SiBiSe3 in R-3, #148
functional: PET-OMat-S+D3(BJ) (machine-learned potential)
elastic constant C44: 9.45 GPa
Poisson's ratio (Hill average): 0.274

BaSe2 in C2/m, #12
functional: optPBE-vdW
volume: 32.0 Å³ per atom
measured: BaSe2 (C2/c): volume 33.10 Å³/atom (diffraction)

AgCu2Sn2 in P-6m2, #187
functional: DFT (LDA)
remark: without LO-TO splitting
highest zone-center phonon: 227 cm⁻¹

HfHgS2 in P3m1, #156
functional: DFT-r2SCAN
hole mass (harmonic mean over directions): 0.740 m_e

Mg2HfTiN4 in P2/m, #10
functional: DFT-r2SCAN
hole mass (harmonic mean over directions): 0.446 m_e

Rb2GeSeTe in P21/m, on the lattice of K2GeSeTe
functional: DFT-PBEsol
remark: doubtful
mean electronic relative permittivity: 7.136
long-wavelength refractive index (mean over directions): 2.671

kesterite Cu2ZnSnSe4, -2% biaxial strain in the (001) plane
functional: DFT-r2SCAN
lattice constant a: 5.585 Å
lattice constant c: 11.66 Å
density: 5.726 g/cm³
mean distance to the nearest neighbour: 2.427 Å
shortest distance from Cu to its first shell of neighbours: 2.398 Å
longest distance from Cu to its first shell of neighbours: 2.401 Å
measured: unstrained Cu2ZnSnSe4 (I-4): density 5.67 g/cm³; unstrained Cu2ZnSnSe4 (tetragonal, I-4): a = 5.693, c = 11.33 Å

rutile HfO2, -2% biaxial strain in the (001) plane
functional: DFT-PBEsol
energy relative to the unstrained cell: 12.61 meV/atom
mean in-plane stress, positive in tension: -8.055 GPa

AgAu in Pmma, #51
functional: mBEEF
density of states within about 0.4 eV of the Fermi level: 0.260 states/eV per atom
energy of mixing from Au and Ag in the P63/mmc structure: -75.32 meV/atom

MgTe in F-43m, #216, +1.6% biaxial strain in the (001) plane
functional: optB88-vdW
calculated smallest direct gap: 2.333 eV
measured: unstrained MgTe (F-43m): band gap 3.6 eV

Ga3PAs2 in I-4m2, #119, -1.2% biaxial strain in the (001) plane
functional: DFT-r2SCAN
lattice constant a: 3.910 Å
lattice constant c: 16.93 Å
density: 5.003 g/cm³
mean distance to the nearest neighbour: 2.402 Å
shortest distance from Ga to its first shell of neighbours: 2.374 Å
longest distance from Ga to its first shell of neighbours: 2.431 Å

Mg2Al2S2Se3 in P-3m1, -3% uniaxial strain along [1-100]
functional: rVV10
lowest optical phonon at the zone centre (negative if imaginary): 37.45 cm⁻¹

MoNi5 in P-62m, #189
functional: DFT-r2SCAN
volume: 11.2 Å³ per atom

Ge3As4 in P6_3/m, #176
functional: WC
density of states within about 0.4 eV of the Fermi level: 0.244 states/eV per atom

ZnIn2S2Se2 in P1, #1
functional: DFT-PBEsol
calculated smallest direct gap: 1.120 eV

Cs2SnZn2Te4 in C2/m, #12
functional: DFT-r2SCAN
lowest optical phonon at the zone centre (negative if imaginary): 40.08 cm⁻¹

TePI in P3m1
functional: DFT (LDA)
highest zone-centre vibration of the computed cell: 317.6 cm⁻¹

BaAlGaB2O7 in R3, #146
functional: DFT-r2SCAN
lowest optical phonon at the zone centre (negative if imaginary): 10.64 cm⁻¹
mean electronic relative permittivity: 2.480
long-wavelength refractive index (mean over directions): 1.575
birefringence (extraordinary less ordinary index): -0.065

PdAu3N in Pm-3m, #221
functional: DFT-HSE06
Poisson's ratio (Hill average): 0.381
longitudinal speed of sound in a polycrystal: 3.646 km/s
transverse speed of sound in a polycrystal: 1.601 km/s
elastic Debye temperature: 215.6 K

La3ZnCd2 in P4/mmm
functional: DFT-PBEsol
lowest optical phonon at the zone centre (negative if imaginary): 59.89 cm⁻¹

Ba2TiOS3 in Immm, #71
functional: PBEsol+U
remark: doubtful
mean electronic relative permittivity: 7.518
long-wavelength refractive index (mean over directions): 2.742

Ca2SiTe4 in I-42m, #121
functional: DFT-PBEsol
calculated band gap: 1.18 eV

SrMoF6 in P312
functional: PET-OMat-S (machine-learned potential)
remark: without LO-TO splitting
highest zone-center phonon: 585 cm⁻¹

ZrCuGeSi in P4/nmm, #129
functional: DFT-HSE06
formation energy: -0.55 eV per atom